Computed values

When monoclinic Rh₂Co₃Ni in C2/m (uniaxial strain ε = -1% along [001]) is calculated with HSE12s, the computed band-gap energy is 0.0 eV.

When tetragonal NaLi₂BrI₂ in I4/mmm (at a pressure of 4 GPa) is calculated with r²SCAN+D3(BJ), the cell volume per atom is 23 Å^3/atom.

When BaSeO3 (P21/m) is measured, a = 4.677, b = 5.645, c = 6.851 Å (single crystal, single-crystal X-ray diffraction, on the paper's own axes). We ran r2SCAN on monoclinic barium selenite in P2₁/m and found that its a is 4.704 Å, its unit-cell edge length b is 5.664 Å, its c lattice constant is 6.857 Å, its D_calc is 5.026 g/cc, its mean nearest-neighbour distance is 1.921 Å and its conventional unit-cell parameter β is 107.1 degrees.

We ran PBEsol on orthorhombic Cs₂TaOBr₃Cl₂ in Fmm2 and found that its harmonic average of the effective mass of holes over crystal directions is 1.069 m_0, its highest Γ-point phonon frequency of the simulation cell is 910.2 1/cm and its excess enthalpy over a mechanical mixture of I4mm Cs₂TaOCl₅ and I4mm Cs₂TaOBr₅ is -0.229 meV per atom.

We ran PBEsol on CaPbO3 in C2/m and found that its formation enthalpy is -1.8 eV/atom.

We ran BEEF-vdW on orthorhombic PbGe₅Si₂ in Pmm2 (remark: doubtful: it includes the strain energy of another functional's geometry) and found that its formation enthalpy is 0.2 eV/atom.

When orthorhombic Rh₃PtAl₄ in Pmmm is calculated with HSE06 (remark: without LO-TO splitting), the highest Γ-point phonon frequency is 337 1/cm.

When monoclinic iron(II) diphosphate in C2/m is calculated with LDA+SOC, the maximum local spin moment is 3.563 μ_B and the maximum absolute local orbital moment is 0.040 μ_B.